crystal & symmetry & case & lab value & method & result \\
\hline
CeYNi4 & F-43m & no spin & - & r²SCAN & formation energy -0.32 eV per atom \\
Rh2KSbTe3 & Pm & - & - & r²SCAN & net spin moment 0.00 μ_B/atom \\
CoWB & Pnma & - & - & HSE & calculated energy band gap 0.00 eV \\
K3NbO2(O2)2 & P-42m & - & - & r²SCAN & mean atomic volume 17.1 Å³/atom \\
CoBaO2 & Imma & - & - & r²SCAN & formation energy -1.87 eV per atom \\
ReCsON2 & Pbcm & - & - & r²SCAN & G 14 GPa; E 36 GPa \\
SrTa2O6 & Pnma & - & band gap 4.4 eV (orthorhombic) & r²SCAN & calculated energy band gap 3.82 eV \\
SrN6 & Fddd & - & - & r²SCAN & net spin moment 0.00 μ_B/atom \\
fergusonite NbYO4 & C2/c & - & band gap 4.55 eV (monoclinic fergusonite, powder, UV-vis diffuse reflectance) & GGA-PBE & calculated minimum direct band gap 3.79 eV \\
MgCo2Sn & Fm-3m & - & - & GGA-PBE & largest site-resolved magnetic moment 0.51 μ_B; saturation magnetization 0.00 T; magnitude of the spin polarization at the Fermi level 0.0 %; energy by which FM order is favored over the best competing order -13 meV per magnetic atom \\
FeCrScB6 & Imm2 & - & - & GGA-PBE & mean atomic volume 8.6 Å³/atom \\
BaIBr & Pnma & - & band gap 5.58 eV (measured exciton peak) & HSE & calculated energy band gap 4.44 eV \\
Al4LaCa2B12 & P4/mmm & - & - & GGA-PBE & G 62 GPa; E 158 GPa \\
Ti2ThLa2N6 & I4/mmm & without spin polarization & - & r²SCAN & ρ 7.31 g/cm^3; cohesive energy per atom 6.55 eV per atom \\
Pb2In2Ca & Cmmm & - & - & r2SCAN+rVV10 & mean atomic volume 27.5 Å³/atom \\
RbBF4 & I-4 & - & - & r²SCAN & ρ 3.23 g/cm^3; formation energy ΔEcp relative to the most competing phases 28 meV per atom; cohesive energy per atom 4.97 eV per atom \\
Na2CS3 & C2/c & - & - & r²SCAN & formation energy -0.52 eV per atom \\
P4N4Br12 & P-1 & - & - & r2SCAN+D4 & mean atomic volume 28.2 Å³/atom \\
TaTlS3 & Pnma & - & band gap 0.78 eV (chain structure of edge-sharing double octahedra, powder, optical measurement) & HSE & calculated minimum direct band gap 1.67 eV \\
Lu2SrO4 & Cmcm & - & - & HSE06 with spin-orbit coupling & direct–fundamental bandgap difference ΔEg in HSE06 with SOC 0.12 eV \\
Os3ReB2 & P3m1 & - & - & r²SCAN & ρ 18.64 g/cm^3; formation energy ΔEcp relative to the most competing phases 61 meV per atom; cohesive energy per atom 7.55 eV per atom; density of states at the Fermi level 0.38 per eV per atom \\
CdGeN2 & I-42d & - & - & GGA-PBEsol & ρ 6.82 g/cm^3 \\
PrSbTe & P4/nmm & - & - & r2SCAN+rVV10 & mean atomic volume 30.3 Å³/atom \\
Al2H3P3O12 & P1 & - & - & r²SCAN & ρ 2.11 g/cm^3; formation energy ΔEcp relative to the most competing phases 23 meV per atom; cohesive energy per atom 5.27 eV per atom \\
CdPtTi4 & P4/mmm & - & - & GGA-PBE & ρ 7.96 g/cm^3; formation energy ΔEcp relative to the most competing phases 91 meV per atom; cohesive energy per atom 4.93 eV per atom; density of states at the Fermi level 0.78 per eV per atom \\
Cr8Fe3S16 & P-4m2 & element: Fe & - & r2SCAN+U+V (U and V by linear response) & highest r2SCAN+U+V on-site magnetic moment 3.86 μ_B \\
Hf3Ga11 & P4/mmm & - & - & GGA-PBE & formation energy ΔEcp relative to the most competing phases 23 meV per atom \\
Mn3Fe2SiO8 & R3m & - & - & r2SCAN+U & net spin moment 1.07 μ_B/atom \\
Li14Si3O13 & C2 & - & - & the RPA on the volume (on PBEsol's orbitals) & RPA equilibrium volume 9.09 Å³/atom \\
Au2EuNa2 & P-3m1 & - & - & GGA-PBE & mean atomic volume 28.1 Å³/atom \\
ZnSe2 & P-421m & - & - & r2SCAN+D4 & formation energy -0.46 eV per atom \\
MnCsO2 & Cmcm & - & - & r2SCAN+rVV10 & G 14 GPa; E 36 GPa \\